{"formula": "AlYO₃", "sg": "R3̄", "xc": "WC", "remark": "doubtful", "conduction-band effective mass [mₑ]": 0.63}
{"formula": "Hg₄LaCd", "sg": "P4/mmm", "xc": "HSE06 hybrid DFT", "theoretical VBM–CBM gap [eV]": 0.00}
{"formula": "ordered ZnS₀.₅Se₀.₅", "sg": "I4̄2d", "case": "ε_biax = +0.5% in the (110) plane", "xc": "DFT (PBEsol)", "energy relative to the unstrained structure [meV/atom]": 0.426, "mean biaxial stress (tension positive) [GPa]": 0.658}
{"formula": "ordered Sr₀.₅Ca₀.₅Te", "sg": "P4/mmm", "xc": "r2SCAN meta-GGA", "cell parameter a [Å]": 4.640, "lattice constant c [Å]": 6.561, "ρ [g/cc]": 4.501, "average nearest-neighbor distance ⟨dNN⟩ [Å]": 3.280, "minimum Ca–neighbor distance d_min [Å]": 3.280}
{"formula": "PdAuIn₂", "sg": "P4/mmm", "case": "at p = 15 GPa", "xc": "DFT (PBEsol)", "lowest q = 0 optical phonon frequency ν_opt (minus sign if imaginary) [1/cm]": 84.25}
{"formula": "Y₂Rh₂Cu", "sg": "Immm", "xc": "PET-OMat-S (machine-learned potential)", "remark": "without LO-TO splitting", "maximum zone-center phonon frequency (no LO-TO splitting) [1/cm]": 213}
{"formula": "orthorhombic silicon disulfide", "sg": "Ibam", "case": "[100] axis strained uniaxially by -1.5%", "xc": "optPBE-vdW", "energy relative to the unstrained structure [meV/atom]": 0.167, "stress along the uniaxial loading direction (positive for tension) [GPa]": -0.099}
{"formula": "GaAl₃N₃As", "sg": "R3m", "xc": "HSE06 hybrid DFT", "average DOS within approximately ±0.2 eV of the Fermi level [states/eV per atom]": 0.115}
{"formula": "Mg3CdPt4In4", "sg": "P-43m", "xc": "r2SCAN meta-GGA", "ρ [g/cc]": 9.291, "average nearest-neighbor distance ⟨dNN⟩ [Å]": 2.735, "cell parameter a [Å]": 6.339, "mean interatomic distance between magnesium and its 4 nearest neighbouring atoms [Å]": 2.735, "mean interatomic distance between cadmium and its 4 nearest neighbouring atoms [Å]": 2.773}
{"formula": "TiAu₄", "sg": "I4/m", "xc": "MACE-MPA-0 (machine-learned potential)", "remark": "without LO-TO splitting", "maximum zone-center phonon frequency (no LO-TO splitting) [1/cm]": 177}
{"formula": "La₆As₂SbBi₂P", "sg": "C2/m", "xc": "DFT (PBEsol)", "average volume per atom [A^3/atom]": 31.1}
{"formula": "RbCaSbCl₆", "sg": "P312", "xc": "MACE-MPA-0+D3(BJ) (machine-learned potential)", "single-crystal elastic constant C44 [GPa]": 7.84, "Poisson's ratio νH in the Hill approximation": 0.321, "longitudinal wave velocity of the polycrystalline aggregate [km s⁻¹]": 2.804, "transverse sound velocity vt of the polycrystalline aggregate [km s⁻¹]": 1.441, "Debye characteristic temperature from elastic data [K]": 148.7}
{"formula": "Cd₂ZnSe₃", "sg": "I4̄m2", "case": "at p = 1.5 GPa", "xc": "DFT (PBEsol)", "theoretical VBM–CBM gap [eV]": 0.68, "experimental value": "Cd2ZnSe3 (alloy, P63mc) at ambient pressure: band gap = 1.99 eV (295 K, photoluminescence)"}
{"formula": "LaCuO3", "sg": "R-3c", "case": "+1.2% uniaxial strain along [11-20]", "xc": "r2SCAN meta-GGA", "remark": "doubtful: two programs disagree under PBEsol", "lattice constant c [Å]": 13.22, "maximum distance from La to its first-shell neighbors [Å]": 2.873, "experimental value": "unstrained LaCuO3 (trigonal, R-3c): a = 5.499, c = 13.217 Å"}
{"formula": "In₄GaP₂Sb₃", "sg": "R3m", "xc": "DFT (PBEsol)", "lowest q = 0 optical phonon frequency ν_opt (minus sign if imaginary) [1/cm]": 26.05}
{"formula": "Cu₂GaPSe₄", "sg": "I4̄2m", "xc": "DFT (PBEsol)", "ΔEf [eV atom⁻¹]": -0.13}
{"formula": "AsSeCl", "sg": "P21/m", "xc": "r2SCAN+D3(BJ)", "conduction-band effective mass [mₑ]": 0.57}
{"formula": "Rb2PdF3Br", "sg": "Amm2", "xc": "SevenNet-l3i5 (machine-learned potential)", "incompressibility [GPa]": 16}
{"formula": "WVCSi", "sg": "Pmm2", "xc": "r2SCAN meta-GGA", "ρ [g/cc]": 9.155, "average nearest-neighbor distance ⟨dNN⟩ [Å]": 2.227, "cell parameter a [Å]": 2.784, "unit cell dimension b [Å]": 2.855, "lattice constant c [Å]": 6.274, "mean bond length between the V site and its 2 nearest neighbours [Å]": 2.074}
{"formula": "Cs₄Mg₂SnSi", "sg": "Amm2", "xc": "DFT (PBEsol)", "lowest q = 0 optical phonon frequency ν_opt (minus sign if imaginary) [1/cm]": 33.97}
{"formula": "H₂Cd₂O₃", "sg": "P3̄m1", "xc": "r2SCAN+D3(BJ)", "remark": "without LO-TO splitting", "maximum zone-center phonon frequency (no LO-TO splitting) [1/cm]": 3810}
{"formula": "La₂PdCu", "sg": "Amm2", "xc": "MS1", "average volume per atom [A^3/atom]": 25.1}
{"formula": "NbVAu₂", "sg": "P4/mmm", "xc": "r2SCAN meta-GGA", "average DOS within approximately ±0.2 eV of the Fermi level [states/eV per atom]": 1.085, "Fermi-surface average of vF [10⁵ m/s]": 3.583}
{"formula": "KBrF₂", "sg": "P6₃/mmc", "case": "lattice fixed to that of RbBrF₂", "xc": "PBE0-1/3+SOC", "theoretical VBM–CBM gap [eV]": 5.95}